Task: estimate the rev-vdW-DF2 result for CdPbSSe [P6_3mc, no. 186].
Answer: volume per atom 28.6 Å³/atom

Task: estimate the DFT (PBE) result for PtPdSn2 [P-3m1].
Answer: volume per atom 20.8 Å³/atom

Q: What does DFT (PBEsol) give for AlGaN2 [P2/m, no. 10]?
A: The volume per atom is 8.9 Å³/atom.

Experimentally, unstrained TiCu (P4/mmm) has a volume of 14.08 Å³/atom (diffraction).
Q: What does PET-OMat-S (machine-learned potential) give for δ-TiCu [P4/mmm] (+1.2% uniaxial strain along [100])?
A: The volume per atom is 14.4 Å³/atom.

Task: estimate the GFN1-xTB (tight binding) result for Ti4TaC5 [I4/mmm, no. 139] (+0.8% equibiaxial strain in (100)).
Answer: volume per atom 9.4 Å³/atom

Task: estimate the GFN1-xTB (tight binding) result for Si2CN4 [Aea2, no. 41].
Answer: volume per atom 14.3 Å³/atom

Q: What does MACE-MPA-0 (machine-learned potential) give for YLuAsBi [R3m, no. 160]?
A: The volume per atom is 27.2 Å³/atom.

Task: estimate the vdW-DF-C09 result for BAlSb2 [R3m] (-1% biaxial strain in the (0001) plane).
Answer: volume per atom 23.6 Å³/atom

Task: estimate the DFT (PBE) result for Ga3AlSc2N6 [Cm, no. 8] (P = 1.5 GPa).
Answer: volume per atom 10.5 Å³/atom

Q: What does PET-OMat-S (machine-learned potential) give for CdHgSeTe [P4/mmm, no. 123]?
A: The volume per atom is 26.6 Å³/atom.

When SiC (24-layer polytype, R3m) is measured, the volume is 10.37 Å³/atom (diffraction).
Q: What does GFN1-xTB (tight binding) give for carborundum [P-6m2, no. 187] (relaxed from the WC structure type)?
A: The volume per atom is 9.8 Å³/atom.

Task: estimate the GFN1-xTB (tight binding) result for InGa3O6 [Cm].
Answer: volume per atom 12.5 Å³/atom

Task: estimate the DFT (PBEsol) result for RhHfGe [P-62m, no. 189] (P = 2 GPa).
Answer: volume per atom 15.8 Å³/atom

Experimentally, Ti2CuS4 (Fd-3m) has a volume of 17.89 Å³/atom (293 K, diffraction).
Q: What does PET-OMat-S (machine-learned potential) give for spinel Ti2CuS4?
A: The volume per atom is 17.9 Å³/atom.

Q: What does GFN1-xTB (tight binding) give for SiSn [P3m1]?
A: The volume per atom is 27.3 Å³/atom.

In the lab, unstrained Al2O3 (C2/m) shows a volume of 9.37 Å³/atom (diffraction).
Q: What does rigid-ion Morse (force field) give for θ-Al2O3 [C2/m] (+1.6% uniaxial strain along [010])?
A: The volume per atom is 9.0 Å³/atom.